Simulation summary

| Crystal | Space group | System | experiment | Functional | Volume [Å³/atom] |
|---|---|---|---|---|---|
| SnHfSiO6 | P2221 | ordered P2221 structure with 0% unlike-atom pairs | - | revPBE | 20.6 |
| ScRh3Co3P4 | Pm | uniaxial strain ε = -3.6% along [010] | - | GGA-PBEsol | 12.3 |
| Cs2NaCrF6 | Fm-3m | - | Cs2NaCrF6 (R-3m): volume 16.88 Å³/atom (diffraction) | PBE+U | 17.4 |
| TiSn3S5Se3 | P3m1 | - | - | PET-OMAD-S+D3(BJ) (machine-learned potential) | 21.2 |
| Cu3VSe2S2 | Cmm2 | - | - | PET-OMAD-S+D3(BJ) (machine-learned potential) | 18.7 |
| YSc2B3N6 | C2 | - | - | GGA-PBEsol | 12.7 |
| Ru4RhCoAl6 | P4mm | (001) in-plane biaxial strain of +0.75% | - | GGA-PBEsol | 13.1 |
| PdTe2 | P-3m1 | -2% uniaxial strain along [1-100] | unstrained PdTe2 (P-3m1): volume 23.90 Å³/atom (113 K, diffraction) | MACE-MPA-0 (machine-learned potential) | 25.3 |
| Ta3VC4 | Pmmm | - | - | PET-OMAD-S (machine-learned potential) | 10.5 |
| ordered Sn0.5Si1.5GeC | Cm | (001) in-plane biaxial strain of +1% | - | GGA-PBE | 17.1 |
| Au2ZnGeS4 | I-42m | - | - | GGA-PBE | 22.4 |
| Fe5Co3 | Im-3m | (001) in-plane biaxial strain of -0.8% | - | GGA-PBEsol | 10.9 |